Calculated properties

Experimentally, Ta (Im-3m) has a C44 of 82 GPa (single crystal, 300 K), a Poisson's ratio of 0.342 (fiber), a longitudinal speed of sound of 4100 m/s (bcc), a transverse speed of sound of 2036 m/s (293 K) and a Debye temperature of 240 K (bcc). tantalum [Im3̄m] was studied in PBE, where its second-order elastic constant C44 equals 76.94 GPa, its Poisson's ratio νH in the Hill approximation equals 0.348, its isotropic aggregate VP equals 4.145 km/s, its transverse sound velocity vt of the polycrystalline aggregate equals 1.999 km/s and its ΘD (elastic) equals 254.0 K.
Sr₂HfNbO₆ [P4/mmm] was studied in SevenNet-0 (machine-learned potential), where its second-order elastic constant C44 equals 54.35 GPa, its Poisson's ratio νH in the Hill approximation equals 0.305, its isotropic aggregate VP equals 6.309 km/s, its transverse sound velocity vt of the polycrystalline aggregate equals 3.339 km/s and its ΘD (elastic) equals 461.4 K.
Within EAM (force field), ordered W₀.₅Mo₀.₅Al₅ [P312] is found to have a second-order elastic constant C44 of 14.48 GPa.
In experiments on HfN (Fm-3m), the C44 is 150 GPa (rock salt), the Poisson's ratio is 0.28 (sound velocity) and the Debye temperature is 421 K (B1, calorimetric, computed per mole of metal atoms only, low-temperature specific heat). Within PBEsol, rock salt hafnium nitride is found to have a second-order elastic constant C44 of 125.9 GPa, a Poisson's ratio νH in the Hill approximation of 0.254, an isotropic aggregate VP of 6.085 km/s, a transverse sound velocity vt of the polycrystalline aggregate of 3.493 km/s and a ΘD (elastic) of 513.7 K.
Within Stillinger-Weber (force field), Cd2ZnSe3 [P3m1] is found to have a second-order elastic constant C44 of 25.23 GPa, a Poisson's ratio νH in the Hill approximation of 0.279, an isotropic aggregate VP of 4.173 km/s, a transverse sound velocity vt of the polycrystalline aggregate of 2.312 km/s and a ΘD (elastic) of 259.2 K.
Within MACE-MPA-0 (machine-learned potential), Ga₂AlPAs₂ [P3m1] is found to have a second-order elastic constant C44 of 33.42 GPa.
Within MACE-MPA-0+D3(BJ) (machine-learned potential), CdZn₂Al₂O₆ [R3m] is found to have a second-order elastic constant C44 of 32.06 GPa, a Poisson's ratio νH in the Hill approximation of 0.379, an isotropic aggregate VP of 6.367 km/s, a transverse sound velocity vt of the polycrystalline aggregate of 2.814 km/s and a ΘD (elastic) of 421.8 K.
Y₂Pd₂BiSb [R3m] was studied in PET-OMat-S (machine-learned potential), where its second-order elastic constant C44 equals 39.19 GPa.